Calculated properties

DFT (PBEsol) run on Sc2O3 (C2/m), -1.2% uniaxial strain along [001] finished: volume = 11.8 Å3/atom [measured: unstrained Sc2O3 (Ia-3): volume = 11.89 Å³/atom (296 K, diffraction)]
DFT (PBE) run on NbAs (niobium monoarsenide) (I4_1md), fixed NbP cell (remark: doubtful) finished: arithmetic mean of the Voigt and Reuss shear moduli = 86.45 GPa, VRH Young's modulus = 232.4 GPa, elastic tensor component C11 = 371.8 GPa, elastic tensor component C12 = 236.7 GPa, elastic tensor component C13 = 199.4 GPa, elastic tensor component C33 = 274.3 GPa
r2SCAN meta-GGA run on PdPtSi2 (Pmn2_1), (010) biaxial strain, ε∥ = +2%, ε⊥ = 0 finished: ⟨dNN⟩ = 2.434 angstrom, min. Pd–1NN distance = 2.420 angstrom, longest Pd bond length in the first coordination shell = 3.002 angstrom
PBE+D3(BJ) run on MoW3S8 (Imm2) finished: volume = 17.4 Å3/atom
SevenNet-0 (machine-learned potential) run on Ru2NF2Cl (Pmmm) (remark: doubtful: it relaxed to a cell whose proportions differ from the given one's by over 8%) finished: volume = 14.3 Å3/atom
r2SCAN+rVV10 run on Fe3S4 (Fd-3m) finished: magnetic moment per atom = 0.33 Bohr magnetons per atom
optB86b-vdW run on InS (indium(II) sulfide) (P6_3/mmc), starting from the P63/mmc structure finished: volume = 26.6 Å3/atom [measured: InS (Pnnm): volume = 23.29 Å³/atom (diffraction)]
HSE06 hybrid DFT run on La2Zr2O7 (lanthanum zirconium oxide) (Fd-3m) finished: computed minimum vertical band gap = 5.561 eV
SCC-DFTB (tight binding) run on Si (Ia-3) finished: volume = 18.5 Å3/atom [measured: volume = 18.26 Å³/atom (diffraction)]
DFT (PBEsol) run on alpha-trisilicon tetranitride (P31c), uniaxial [0001] strain of -0.5% finished: volume = 10.5 Å3/atom [measured: unstrained Si3N4 (P31c): volume = 10.49 Å³/atom (diffraction)]
DFT (PBE) run on VSiC2 (P3m1), fixed TaSiC2 cell finished: ⟨dNN⟩ = 1.981 angstrom, ⟨d⟩ from the V site to its 4 NNs = 2.042 angstrom
DFT-LDA run on Al4P3As (Amm2) finished: electron effective mass m* = 0.30 m₀
r2SCAN meta-GGA run on MgTiO3 (magnesium titanium trioxide) (P4mm) finished: volume = 12.4 Å3/atom [measured: MgTiO3 (R-3): volume = 10.26 Å³/atom (diffraction)]
DFT-LDA run on NbTaN2 (P2/m) finished: formation energy from the elements = -1.37 eV atom⁻¹
PBE+D3(BJ) run on Ga2Au2SSe3 (P3m1) finished: ρ = 6.606 g cm⁻³, ⟨dNN⟩ = 2.453 angstrom, unit-cell edge length a = 3.934 angstrom, c-axis lattice parameter = 15.05 angstrom, ⟨d⟩ from the Au site to its 4 NNs = 2.530 angstrom
DFT (PBEsol) run on Sn6CuTi10 (P-31m) finished: unit-cell edge length a = 8.051 angstrom, c-axis lattice parameter = 5.451 angstrom, ρ = 6.807 g cm⁻³, ⟨dNN⟩ = 2.654 angstrom, min. Sn–1NN distance = 2.748 angstrom, longest Sn bond length in the first coordination shell = 3.381 angstrom
r2SCAN+rVV10 run on Sn2SSe (Pmn2_1) (remark: without LO-TO splitting) finished: highest-frequency Γ mode without LO–TO splitting = 265 1/cm
r2SCAN+rVV10 run on FeBiO2S (P4mm) (remark: not the ground state; doubtful: it includes the strain energy of another functional's geometry) finished: formation energy from the elements = -1.18 eV atom⁻¹
DFT (PBEsol) run on AlWCP (P3m1) finished: volume = 15.0 Å3/atom
EAM (force field) run on Ni8PtCoFe2 (Amm2) finished: bulk modulus K = 179 GPa
r2SCAN meta-GGA run on PtIn2 (Fm-3m) finished: D(E) averaged from about 0.2 eV below to about 0.2 eV above EF = 0.359 states/eV per atom, mean magnitude of the group velocity on the Fermi surface = 12.00 10⁵ m/s
r2SCAN meta-GGA run on CoMnBaAs2 (I-4m2) (remark: doubtful: it includes the strain energy of another functional's geometry) finished: formation energy from the elements = -0.68 eV atom⁻¹
RPBE run on HfTiO4 (hafnium titanate) (Pnc2), biaxial ε∥ = -2.4%, (001) plane finished: volume = 11.5 Å3/atom
r2SCAN meta-GGA run on LiNbSe3 (C2/c) finished: ρ = 5.036 g cm⁻³, ⟨dNN⟩ = 2.573 angstrom, unit-cell edge length a = 6.705 angstrom, cell parameter along the b axis = 11.16 angstrom, c-axis lattice parameter = 6.370 angstrom, lattice parameter β (conventional cell) = 111.3 °